formula; symmetry; theory; volume [Å³/atom]; experiment
K2BaCr2O8; R-3m, #166; r²SCAN; 15.5; -
BaTaO2N; P4/mmm, #123; r²SCAN; 13.8; -
Mo3Se4S2; P3m1, #156; r2SCAN+rVV10; 20.4; -
Cs2TlFeF6; Fm-3m; r2SCAN+U; 19.6; -
Sc8N5; R-3m, #166; r²SCAN; 14.6; -
AgBF4; Pnma, #62; r²SCAN; 11.8; volume = 12.09 Å³/atom (diffraction)
BaSrGeS4; P21/m, #11; r2SCAN+rVV10; 26.2; -
KNiH9C2O10; P-1; r2SCAN+U; 8.9; -
RbNd2CuS4; Cmcm; r²SCAN; 25.3; volume = 24.82 Å³/atom (diffraction)
C2H14CuF8N2O4V2; P-1, #2; r2SCAN+U+rVV10; 8.7; volume = 9.03 Å³/atom (100 K, diffraction)
BaU2O7; I41/amd, #141; r²SCAN; 15.4; -
Sr2YCu2GaO7; Ima2; r²SCAN; 12.9; volume = 12.97 Å³/atom (diffraction)
KP4N7; Pnma, #62; r²SCAN; 11.8; -
SnNbF7; P21/m; r2SCAN+rVV10; 13.2; -
Au3NbTe4; P-43m, #215; r2SCAN+rVV10; 29.9; -
Ba3NbO6; P1; r²SCAN; 17.5; -
Ag2Ga2TeS3; C2, #5; r²SCAN; 23.5; -
RuO(SO4); C2/c, #15; r²SCAN; 11.5; -
Hg3BeTe4; P-43m, #215; r2SCAN+rVV10; 31.2; -
PtSnSe4; C2/m, #12; r2SCAN+rVV10; 23.8; -
double perovskite Sr2LaBiO6; -; r²SCAN; 15.9; -
RbCr3S5; C2/m, #12; r²SCAN; 19.6; -
Ba3NpF10; Cmcm, #63; r²SCAN; 16.8; -
Ca2MgRuO6; P21/c, #14; r²SCAN; 11.3; -